DFT results

We ran DFT-LDA on zinc-blende tungsten carbide and found that its cell volume per atom is 12.4 Å^3/atom. In experiments on WC (P-6m2), the volume is 10.32 Å³/atom (diffraction). When Sr3MnPtO6 (R-3c) is calculated with PBE+U, the cell volume per atom is 14.3 Å^3/atom. We ran AM05 on ThPd2Si2 (I4/mmm) (+1.6% biaxial strain in the (001) plane) and found that its cell volume per atom is 17.6 Å^3/atom. When Zr5Sn3 (P63/mcm) is calculated with BLYP, the cell volume per atom is 24.0 Å^3/atom. When TaNb2C3 (C2/m) (C2/m order) is calculated with GGA-PBE, the cell volume per atom is 11.3 Å^3/atom. When InGa3Al2N6 (P3m1) (-2.4% biaxial strain in the (0001) plane) is calculated with GGA-PBE, the cell volume per atom is 11.6 Å^3/atom. We ran PET-OMat-S+D3(BJ) (machine-learned potential) on titanium dioxide (TiO2) (P3221) (-0.75% biaxial strain in the (0001) plane) and found that its cell volume per atom is 17.0 Å^3/atom. Experiment gives unstrained TiO2 (P42/mnm) a volume of 10.39 Å³/atom (300 K, diffraction). We ran GFN1-xTB (tight binding) on Ge3Si (Cm) (+3% biaxial strain in the (001) plane) and found that its cell volume per atom is 24.6 Å^3/atom. When CoNiCu (P3m1) (-1% uniaxial strain along [1-100]) is calculated with EAM (force field), the cell volume per atom is 11.2 Å^3/atom. We ran PW91 on Ga2AlPAs2 (P3m1) (+1.2% uniaxial strain along [0001]) and found that its cell volume per atom is 22.9 Å^3/atom. When NdFeNi4 (P-6m2) is calculated with CHGNet 0.3.0 (machine-learned potential), the cell volume per atom is 14.3 Å^3/atom. We ran PET-OMat-S (machine-learned potential) on PbTiO2S (P4/mmm) (at 2.5 GPa) and found that its cell volume per atom is 15.4 Å^3/atom. When Ge3Se2S4 (P-1) is calculated with PET-OMAD-S+D3(BJ) (machine-learned potential), the cell volume per atom is 19.1 Å^3/atom. When CaZn2Sb2 (P-3m1) (at 2 GPa) is calculated with PET-OMAD-S (machine-learned potential), the cell volume per atom is 23.8 Å^3/atom. In the lab, CaZn2Sb2 (P-3m1) at ambient pressure shows a volume of 25.50 Å³/atom (diffraction). When Sn2Ge2SeTe3 (Cm) is calculated with PET-MAD-S 1.6 (machine-learned potential), the cell volume per atom is 29.5 Å^3/atom. We ran GGA-PBEsol on 4H-germanium (-2% biaxial strain in the (0001) plane) and found that its cell volume per atom is 22.2 Å^3/atom. In the lab, unstrained Ge (Fd-3m) shows a volume of 22.63 Å³/atom (diffraction).